Simulation summary

PET-OMAD-S (machine-learned potential) gives a sheet of Sb₂TaNbS₈ (+1% biaxial strain in its plane) an energy difference ΔE with respect to the unstrained lattice of 1.800 meV per atom and an average in-plane stress σ2D (+ tensile, − compressive) of 0.737 N/m. Experiment gives unstrained PtGe (Pnma) a volume of 16.08 Å³/atom (diffraction). GGA-PBE gives MnP-type PtGe (space group Pnma) (-0.5% biaxial strain in the (001) plane) a V/N of 17.0 Å^3/atom. GGA-PBE gives ZnIr₂B₂ (space group #139) a lowest optical phonon frequency at Γ (imaginary shown as negative) of 130.2 cm^-1. As measured, Si (Ia-3) has a bulk modulus of 117 GPa (Si-III (bc8), pressure derivative fixed at 5, compression). PET-OMat-S (machine-learned potential) predicts that silicon (Si) (space group #206) has a bulk modulus B0 of 82 GPa.